r²SCAN run on MoPt2 in Immm finished: lattice parameter a = 2.760 Å, cell length b = 3.955 Å, c-axis length = 8.305 Å, ρ_calc = 17.81 g cm⁻³, mean nearest-neighbour distance = 2.729 Å [measured: a = 2.765, b = 3.938, c = 8.296 Å (diffraction, on the paper's own axes)]
SevenNet-l3i5 (machine-learned potential) run on tetragonal Ta7Ti in P4/mmm finished: volume = 18.1 Å³/atom